First-principles data

r2SCAN meta-GGA predicts that Ti$_{2}$Rh$_{2}$ZnCu [C2/m] has a cell volume per atom of 15 Å3/atom. PET-MAD-S 1.6 (machine-learned potential) gives SrZn$_{2}$Sb$_{2}$ [P-3m1] a cell volume per atom of 27 Å3/atom. When SrZn2Sb2 (P-3m1) is measured, the volume is 27.06 Å³/atom (diffraction). DFT-LDA gives PuCd$_{3}$ [Pm-3m] (remark: not the ground state) a cell volume per atom of 23 Å3/atom. PET-OMAD-S (machine-learned potential) gives Sc$_{5}$Ge$_{3}$ [P6$_{3}$/mcm] (-3% biaxial strain in the (0001) plane) a cell volume per atom of 19 Å3/atom.